With GGA-PBE, we obtain for Ge3Si3N8 (Imm2) (-3% uniaxial strain along [100]) a uniaxial stress, positive in tension of -15.49 GPa. Calculations on Heusler TiRu2Al (Fm-3m) with GGA-PBE yield a density of states within about 0.2 eV of the Fermi level of 0.903 states/eV per atom, a mean Fermi velocity of 3.287 10⁵ m/s, a shear modulus (Hill average) of 93.52 GPa, a Young's modulus (Hill average) of 244.3 GPa, an elastic constant C11 of 332.8 GPa and an elastic constant C12 of 148.4 GPa. With r²SCAN, we obtain for bcc titanium a volume of 17.2 Å³/atom. Experiment gives Ti (Im-3m) a volume of 17.68 Å³/atom (298 K, diffraction). With GGA-PBE, we obtain for InAlSb₂ (R3m, rhombohedral) a density of 4.822 g/cm³, a mean distance to the nearest neighbour of 2.738 Å, a lattice constant a of 4.542 Å, a lattice constant c of 22.28 Å and a mean distance from the Al site to its 4 nearest neighbours of 2.734 Å.